DFT results

HSEsol run on VIn2PO8 (Amm2), (001) in-plane biaxial strain of +1.2% finished: theoretical minimum vertical band gap = 4.596 eV
PBE+D3(BJ) run on MgSn2ZnO4 (P4/nmm), at 4 GPa finished: cell volume per atom = 13.5 A^3/atom
SevenNet-l3i5 (machine-learned potential) run on Pb3HfTi2O9 (P4mm) finished: lowest zone-center optical phonon frequency (negative if imaginary) = 20.45 cm-1
GW (G0W0 from PBE) run on cubic strontium hafnium oxide finished: theoretical band gap = 5.58 eV; vs measured: band gap 6.1 eV (cubic perovskite)
PBE run on Co6Ho2As5 (I4/mmm) finished: lattice constant a = 3.937 angstrom, unit-cell edge length c = 25.35 angstrom
PBE run on ordered ZnS0.5Te0.5 (P3m1), applied [1-100]–[11-20] shear of +3.38% (remark: doubtful: the gap is so narrow that the bands may be inverted) finished: effective mass of electrons = 0.10 mₑ
CHGNet 0.3.0 (machine-learned potential) run on Ti (Fm-3m) finished: cell volume per atom = 17.4 A^3/atom; vs measured: Ti (P63/mmc): volume 17.64 Å³/atom (diffraction)
MACE-MPA-0 (machine-learned potential) run on PdRuGe2 (P2_1) finished: B0 = 124 GPa
r2SCAN run on V2GeO4F2 (Pnma), (100) in-plane biaxial strain of +2% finished: maximum first-shell bond length around vanadium = 2.032 angstrom, εzz (z normal to the (100) plane) = -2.683 %
PBEsol run on Mg4Se3Te (Cm), +1.5% biaxial strain in the (001) plane finished: cell volume per atom = 28.2 A^3/atom
SevenNet-0 (machine-learned potential) run on Co3MoSi8 (Cmmm) (remark: doubtful: it relaxed to a cell whose proportions differ from the given one's by over 8%) finished: G_VRH = 20.12 GPa, Hill-averaged Young's modulus = 58.09 GPa
LDA run on 27R-carborundum (R3m), uniaxially strained by -1% along [1-100] finished: effective mass of electrons = 0.39 mₑ; vs measured: unstrained SiC (α, P63mc): electron mass 0.6 m_e (averaged effective mass)